Calculations on the (010) surface of Y2S3 (Pnma) (7.7 Å film) with PBEsol yield an E_vac − E_VBM of 5.75 eV. With AM05, we obtain for the (11-20) surface of Cd3Hg2Se5 (R3m) (6.5 Å film) an E_vac − E_VBM of 5.30 eV. Calculations on Li_Zn in a sheet of zinc molybdenum oxide (ZnMoO4) (1 out of 6) with HISS (remark: doubtful) yield an E_vac − E_VBM of 9.57 eV. With WC, we obtain for neutral V_Cl in a sheet of CuC4N2H4Cl2 (26-atom simulation cell) (remark: doubtful) an E_vac − E_VBM of 4.13 eV. With HSE06, we obtain for a (11-20)-oriented rhombohedral ordered Mg0.4Cd0.6S0.8Te0.2 surface (R3m, #160) (slab thickness = 6.3 Å) an E_vac − E_VBM of 6.19 eV. With r2SCAN, we obtain for the (001) surface of Cu4ZrS4 (I-42m) (21.4 Å film) an E_vac − E_VBM of 5.98 eV. With r2SCAN, we obtain for a (0 1 0)-oriented orthorhombic In2CrTeO8 surface (Cmmm, #65) (slab thickness = 6.9 Å) an E_vac − E_VBM of 6.93 eV. With r²SCAN+D3(BJ), we obtain for a sheet of InSb5Te9 (Cm) (2 layers) (remark: doubtful) an E_vac − E_VBM of 5.04 eV. Calculations on a (0 1 0)-oriented orthorhombic CsK2Br3 surface (Immm, #71) (slab thickness = 13.7 Å) with HISS yield an E_vac − E_VBM of 7.02 eV. With LDA, we obtain for a 2D form of monoclinic PbCdBr2I2 (C2/m, #12) (N = 2 layers) an E_vac − E_VBM of 6.61 eV. Calculations on a sheet of SnS (Cmc21) (1 layer) with rVV10 yield an E_vac − E_VBM of 4.73 eV. Measurements on SnS (Pnma) find an ionisation energy of 4.71 eV (single crystal, 300 K, XPS). Calculations on a (1 0 0)-oriented orthorhombic MgZn2Se2Te surface (Imm2, #44) (slab thickness = 6.2 Å) with LDA yield an E_vac − E_VBM of 5.87 eV. With PBEsol, we obtain for the (1 1 0) surface of tetragonal magnesium boronitride (Mg3BN3) (P4/mmm, #123) (slab thickness = 10.9 Å) an E_vac − E_VBM of 3.74 eV. Calculations on a (0 1 0)-oriented monoclinic MgCu2SiSe3Te surface (Cm, #8) (slab thickness = 16.3 Å) with PBEsol+U yield an E_vac − E_VBM of 5.64 eV. With r2SCAN, we obtain for the (100) surface of Pb2Sn2S3Te (P-1) (6.9 Å film) (remark: doubtful: the cells may differ in a second way, such as a distortion that only some of them made, so their differences needn't come from the stated change) an E_vac − E_VBM of 4.84 eV. Calculations on the (100) surface of Ga5As3Sb2 (I-4m2) (8.3 Å film) with HISS yield an E_vac − E_VBM of 5.23 eV. Calculations on a 2D form of hexagonal tungsten(IV) telluride (WTe2) (P-6m2, #187) (N = 3 layers) with rVV10 yield an E_vac − E_VBM of 4.78 eV. With PBEsol, we obtain for a (0 1 0)-oriented orthorhombic ordered In0.5Ga0.5As surface (Pmc21, #26) (slab thickness = 14.4 Å) an E_vac − E_VBM of 4.76 eV. Calculations on a (11-20)-oriented trigonal BaFeTeO6 surface (P312, #149) (slab thickness = 7.6 Å) with HSE06 (remark: doubtful: the k-mesh, or the interpolation on it, may be too coarse) yield an E_vac − E_VBM of 7.50 eV. With MGGAC, we obtain for the (101) surface of Cs2SeF4Cl2 (I4/m) (17.4 Å film) an E_vac − E_VBM of 6.39 eV. With HSE06, we obtain for the (010) surface of Ga5P2Sb3 (Imm2) (10.3 Å film) an E_vac − E_VBM of 5.10 eV. With HSE06+D3(BJ), we obtain for a 2D form of monoclinic Sn4PtS10 (C2/m, #12) (N = 2 layers) an E_vac − E_VBM of 7.04 eV. Calculations on a (1 0 0)-oriented tetragonal ordered Cd0.4Hg0.4Zn0.2S surface (I-4m2, #119) (slab thickness = 4.0 Å) with PBEsol yield an E_vac − E_VBM of 5.68 eV. Calculations on a (110) film of SrMnZrN3 (about 9 Å thick (on the ordered crystal's own axes), with Ba for the outermost Sr) with PBEsol yield an E_vac − E_VBM of 2.68 eV. Calculations on a 2D form of tetragonal SrBiSe2F (P4/nmm, #129) (1L nanosheet) with r²SCAN+D4 yield an E_vac − E_VBM of 5.31 eV. Calculations on a (11-20) film of Cs4KH5 (about 9 Å thick (on the ordered crystal's own axes), with Rb for the outermost Cs) with HSE06 yield an E_vac − E_VBM of 3.87 eV. With rVV10, we obtain for a 2D form of monoclinic MgV2O2F8 (C2/m, #12) (N = 3 layers) an E_vac − E_VBM of 9.83 eV. Calculations on the (010) surface of Cu2CdSiSe3Te (Cm) (12.3 Å film) with HSE06 yield an E_vac − E_VBM of 5.99 eV. Calculations on the (1 1 0) surface of orthorhombic calcium metastannate (CaSnO3) (Cmcm, #63) (slab thickness = 12.0 Å) with optB86b-vdW yield an E_vac − E_VBM of 5.77 eV. In experiments on CaSnO3 (Pnma), the ionisation energy is 8.207 eV (film, 17 nm, in situ UPS). Calculations on a (1 0 1)-oriented tetragonal Cs2TeI4 surface (I4/mmm, #139) (slab thickness = 19.3 Å) with TASK yield an E_vac − E_VBM of 5.11 eV. With vdW-DF-cx, we obtain for the (0 0 1) surface of tetragonal cadmium(II) telluride (CdTe) (P42/mnm, #136) (slab thickness = 11.5 Å) an E_vac − E_VBM of 5.17 eV. In experiments on CdTe (F-43m), the ionisation energy is 5.7 eV. Calculations on the (010) surface of LiVF6 (C2/m) (10.8 Å film) with HSE06 yield an E_vac − E_VBM of 11.14 eV.